DFT results

At the r2SCAN level, Ta4AlW5 [P4/mmm] (+1.2% biaxial strain in the (100) plane) shows a cell volume per atom of 16.7 Å3/atom. In the lab, Ga2O3 (C2/m) shows a volume of 10.44 Å³/atom (273 K, diffraction). At the r2SCAN level, β-gallium oxide [C2/m] shows a cell volume per atom of 10.6 Å3/atom. At the SevenNet-0 (machine-learned potential) level, tetragonal LaAgAuGa2 [P4/nmm] shows a cell volume per atom of 21.7 Å3/atom. At the Stillinger-Weber (force field) level, monoclinic ZnCd4Se2Te3 [Cm] shows a cell volume per atom of 30.2 Å3/atom. According to PBEsol, orthorhombic CuGe [Immm] has a cell volume per atom of 15.2 Å3/atom. At the PBEsol level, Zn4ScGaO7 [P63/mmc] shows a cell volume per atom of 11.6 Å3/atom. At the HSE06 level, monoclinic Cd3Zn2Te4Se [Cm] (at 6 GPa) shows a cell volume per atom of 28.1 Å3/atom. According to PBEsol, tetragonal Tl2TaSBr5 [I4mm] has a cell volume per atom of 29.1 Å3/atom. Experimentally, unstrained Li3TaO4 (C2/c) has a volume of 9.39 Å³/atom (diffraction). According to HSE06, β-lithium orthotantalate (-2% uniaxial strain along [100]) has a cell volume per atom of 9.3 Å3/atom. According to r2SCAN+rVV10, rhombohedral Sn5Se6 [R-3m] (+2% biaxial strain in the (0001) plane) has a cell volume per atom of 27.0 Å3/atom. At the optB88-vdW level, rhombohedral SiSb [R3m] shows a cell volume per atom of 28.9 Å3/atom. At the r2SCAN level, cubic BeFe2Si [Fm-3m] shows a cell volume per atom of 9.7 Å3/atom. At the vdW-DF3-opt1 level, monoclinic ordered Sr0.5Ca0.5As2 [C2/m] shows a cell volume per atom of 24.2 Å3/atom. At the HSE06 level, tetragonal NaAgZnSnS4 [I-4] (+3% biaxial strain in the (100) plane) shows a cell volume per atom of 24.3 Å3/atom. According to MACE-MPA-0 (machine-learned potential), rhombohedral Hf5Ga2C3 [R-3m] has a cell volume per atom of 15.6 Å3/atom. According to r2SCAN, monoclinic Hf3Te4 [C2/m] (at 4.5 GPa) has a cell volume per atom of 25.1 Å3/atom.